DFT results

r2SCAN run on cubic Nb6FeIr (Pm-3) finished: volume = 16.9 Å³ per atom
r²SCAN+rVV10 run on monoclinic La3Si3Cl2 (C2/m) finished: volume = 25.2 Å³ per atom
r2SCAN run on hexagonal Sc2Ni3Cu (P6_3/mmc) finished: volume = 13.7 Å³ per atom
r²SCAN+rVV10 run on CuC10N2H6Br6 (P-1) finished: volume = 15.6 Å³ per atom; vs experimental value: volume 16.30 Å³/atom (295 K, diffraction)